Computed values

Bi7O5F11 (space group C2)
functional: HSE06
remark: it relaxed far from the starting structure
unit-cell edge length a: 13.592 Å
b lattice parameter: 5.619 Å
c-axis lattice parameter: 9.204 Å
unit cell parameter beta: 96.01 degrees
experiment: a = 13.524, b = 5.529, c = 9.189 Å (293 K, powder X-ray diffraction, on the paper's own axes)

BiCu3S3 (space group P212121)
functional: vdW-DF3-opt2
unit-cell edge length a: 6.560 Å
b lattice parameter: 7.480 Å
c-axis lattice parameter: 10.608 Å
experiment: a = 6.716, b = 7.723, c = 10.395 Å (diffraction, on the paper's own axes)

C15 YFe2 (space group Fd-3m)
functional: PBE+D3
unit-cell edge length a: 7.168 Å
experiment: a = 7.363 Å

Be$_4$B (space group P4/nmm, tetragonal)
functional: r2SCAN
unit-cell edge length a: 3.348 Å
c-axis lattice parameter: 7.016 Å
experiment: a = 3.365, c = 7.05 Å (tetragonal)

BiMn$_2$O$_5$ (space group Pbam, orthorhombic)
functional: vdW-DF3-opt2
unit-cell edge length a: 7.473 Å
b lattice parameter: 8.585 Å
c-axis lattice parameter: 5.723 Å
experiment: a = 7.53, b = 8.528, c = 5.754 Å (orthorhombic Pbam, phase P1 (magnetic ground state), 10 K, synchrotron powder XRD, on the paper's own axes)

Zn$_2$MoO$_4$(TeO$_3$) (space group P2$_1$, monoclinic)
functional: r²SCAN+D4
unit-cell edge length a: 5.153 Å
b lattice parameter: 8.314 Å
c-axis lattice parameter: 7.220 Å
unit cell parameter beta: 99.07 degrees

tetragonal BiOCl (space group P4/nmm, tetragonal)
functional: LDA
unit-cell edge length a: 3.851 Å
c-axis lattice parameter: 7.169 Å
experiment: a = 3.887, c = 7.354 Å (bismoclite)

xenotime ErPO$_4$
functional: BEEF-vdW
unit-cell edge length a: 6.931 Å
c-axis lattice parameter: 6.030 Å
experiment: a = 6.851, c = 5.997 Å (diffraction)

GdNi (space group Cmcm, orthorhombic)
functional: vdW-DF2
unit-cell edge length a: 3.844 Å
b lattice parameter: 10.703 Å
c-axis lattice parameter: 4.323 Å
experiment: a = 3.778, b = 10.365, c = 4.221 Å (diffraction, on the paper's own axes)

zinc-blende InP (space group F$\bar{4}$3m, cubic)
functional: HSE06
unit-cell edge length a: 5.901 Å
experiment: a = 5.869 Å (cubic)

HoIr (space group Pm$\bar{3}$m, cubic)
functional: OFR2
unit-cell edge length a: 3.368 Å
experiment: a = 3.383 Å (CsCl type)

zinc-blende BSb
functional: vdW-DF-cx
unit-cell edge length a: 5.243 Å